Computed values

Formula & Symmetry & experimental value & Functional & V/N [Å³/atom] \\
\hline
iodine(I) chloride & P21/c & volume = 35.72 Å³/atom (diffraction) & r2SCAN+rVV10 & 33.3 \\
Bi2MoTi5 & I4/mmm & - & r2SCAN & 18.4 \\
NiRh6Ru & P4/mmm & - & r2SCAN & 13.4 \\
In3N3Ta2Ti4 & C2/c & - & r2SCAN & 14.6 \\
Cd3Na2O14P4 & P-1 & volume = 12.42 Å³/atom (diffraction) & r2SCAN & 12.3 \\
Ac3I2O10 & I4/mmm & - & r2SCAN & 15.3 \\
BaCrP2Ru & I-4m2 & - & r2SCAN & 20.1 \\
C17H16O2 & P-1 & - & r2SCAN+rVV10 & 8.8 \\
Mo3S4Te4W & P-6m2 & - & r2SCAN+rVV10 & 21.5 \\
Ta2CoIrSn2 & Pm & - & r2SCAN & 18.6 \\
CaFeO5Si & C2/c & - & r2SCAN+U & 11.1 \\
Pd2Ti2Zn3 & C2/m & - & r2SCAN & 15.2 \\
Br6InSn2Tl & R3 & - & r2SCAN+rVV10 & 34.1 \\
KBi3O4I2 & Amm2 & - & r2SCAN & 22.9 \\
Ga4MgSc2Y & R-3m & - & r2SCAN & 19.8 \\
RhSiSr2 & Amm2 & - & r2SCAN & 27.9 \\
Cd2Ni6O18PbTe3 & P63/m & - & r2SCAN+U & 11.3 \\
Y2Mn2GeSiC & Cm & - & r2SCAN & 16.9 \\
Mn3Pt4Sc & Pmma & - & r2SCAN & 15.5 \\
chromium orthoniobate & C2/m & - & r2SCAN+U & 12.4 \\
Nb2NiTe5 & Cmcm & - & r2SCAN+rVV10 & 26.8 \\
Ba2F11Mn2Rb & I4/mmm & - & r2SCAN+U & 16.9 \\
AuCa2Ge4Pt3 & P-4m2 & - & r2SCAN & 19.2 \\
CdF9Ni2Tl3 & P-3m1 & - & r2SCAN+U & 14.7 \\